DFT results

crystal	symmetry	system	measured	theory	result
lithium copper iron oxide (Li₇CuFe₂O₁₀)	C2	-	-	r2SCAN	net magnetic moment 0.00 μB/atom
lithium titanium oxide (Li₄Ti₃O₈)	F222	-	-	HSE06	computed band gap 3.58 eV
CsRbAu₂ intermetallic	Amm2	-	-	PBE	density 6.34 g/cm³; energy above competing phases -15 meV/atom; cohesive energy 2.21 eV/atom
EuCdPb intermetallic	P6₃mc	-	-	r2SCAN	largest atomic moment 6.91 μB; magnetisation 0.94 T; size of the spin polarisation at Fermi level 60 %; lead of parallel spins over the best other order 1 meV per magnetic atom
manganese palladium germanide (MnPdGe)	Ima2	-	MnPdGe (P-62m): net moment = 1.17 μB/atom (at 6 K)	r2SCAN	largest atomic moment 3.95 μB; magnetisation 0.95 T; size of the spin polarisation at Fermi level 14 %
CdCo2F6	Immm	-	-	r²SCAN+rVV10	computed band gap 2.58 eV
NiWN2	Cmcm	-	-	PBE	largest atomic moment 0.90 μB; magnetisation 0.00 T; size of the spin polarisation at Fermi level 0.0 %; lead of parallel spins over the best other order -38 meV per magnetic atom
barium tungsten molybdenum oxide (Ba₂WMoO₆)	Fm3̄m	spin-paired calculation	-	r2SCAN	formation energy -2.62 eV/atom
rock-salt CoO	Fm3̄m	-	volume = 9.71 Å³/atom (diffraction)	PBE+U	volume 10.0 Å³/atom
CaSb2	P21/m	-	-	r2SCAN	volume 29.4 Å³/atom
Na3As-type K₃As	-	-	volume = 36.99 Å³/atom (diffraction)	HSE06	volume 37.6 Å³/atom
TaMnCo₂ intermetallic	Fm3̄m	double counting: fixed, kelvin: 600	-	PBEsol+DMFT at 600 K with a fixed double counting, paramagnetic	paramagnet's gap by DMFT 0.0 eV; paramagnet's largest lasting local moment along one axis by DMFT 3.5 μB; largest instantaneous local moment along one axis by DMFT 3.69 μB